At the MACE-MPA-0 (machine-learned potential) level, AuGe (P6₃/mmc) (remark: without LO-TO splitting) shows a top zone-centre optical mode of 149 cm^-1.

According to HSE06, K2ZnGeCl6 (R3) (remark: without LO-TO splitting) has a top zone-centre optical mode of 344 cm^-1.

According to PBEsol, anti-ThCr2Si2-type La₂BiO₂ (+0.8% (001) biaxial strain) (remark: without LO-TO splitting) has a top zone-centre optical mode of 425 cm^-1.

According to HSE06, MgCdSn2P2As2 (P1) (+3% uniaxial strain along [100]) (remark: without LO-TO splitting) has a top zone-centre optical mode of 348 cm^-1.

According to HSE06+D3(BJ), InGaO₃ (Cmc2₁) (remark: without LO-TO splitting) has a top zone-centre optical mode of 742 cm^-1.

At the HSE06 level, BaSrCaMoO6 (F-43m) (remark: without LO-TO splitting) shows a top zone-centre optical mode of 853 cm^-1.

At the r²SCAN level, K4PdP2S8 (P-1) (remark: without LO-TO splitting) shows a top zone-centre optical mode of 595 cm^-1.

At the PET-OMAD-S (machine-learned potential) level, In2Al2N3Sb (C2) (remark: without LO-TO splitting) shows a top zone-centre optical mode of 647 cm^-1.

According to PBEsol+D3(BJ), CNH₆F (R3m) (+1.5% (0001) biaxial strain) (remark: without LO-TO splitting) has a top zone-centre optical mode of 3013 cm^-1.

According to PBEsol, α-cristobalite SiO2 (P41212) (+2% biaxial strain in the (110) plane) (remark: without LO-TO splitting) has a top zone-centre optical mode of 1189 cm^-1. When unstrained SiO2 (P41212) is measured, the highest zone-centre phonon is 1196 cm⁻¹ (powder, infrared spectroscopy).

According to N12, CdSnS₂ (C2/m) (+2.4% (001) biaxial strain) (remark: without LO-TO splitting) has a top zone-centre optical mode of 238 cm^-1.

At the HISS level, hexagonal VSi₂ (remark: without LO-TO splitting) shows a top zone-centre optical mode of 471 cm^-1.